AcIrInSn₂ (space group #129) / DFT (r2SCAN) / volume: 25.9 Å³/atom
K2NiF4-type Ba₂ZrS₄ / DFT (r2SCAN) / volume: 28.1 Å³/atom
AgCdCr₂O₈ (space group #12) / r²SCAN+U / volume: 14.2 Å³/atom
Cs₂NaCaF₅ (space group #74) / DFT (r2SCAN) / volume: 20.1 Å³/atom
rocksalt CsBr (space group #225) / DFT (r2SCAN) / volume: 49.0 Å³/atom
PbCuBr₃ (space group #63) / r²SCAN+rVV10 / volume: 27.1 Å³/atom
LaAgTe₂ (space group #113) / r²SCAN+rVV10 / volume: 33.2 Å³/atom
Ba4Pd3As3 (space group Amm2) / DFT (r2SCAN) / volume: 28.4 Å³/atom
NiSe₂ (space group #10) / r²SCAN+rVV10 / volume: 17.9 Å³/atom; vs experimental value: NiSe2 (Pa-3): volume 17.67 Å³/atom (diffraction)
γ-FeSi₂ / DFT (r2SCAN) / volume: 12.9 Å³/atom; vs experimental value: FeSi2 (P4/mmm): volume 12.47 Å³/atom (diffraction)
AlWReO₈ (space group #156) / DFT (r2SCAN) / volume: 14.8 Å³/atom
YAu₂ (space group #139) / r²SCAN+rVV10 / volume: 20.5 Å³/atom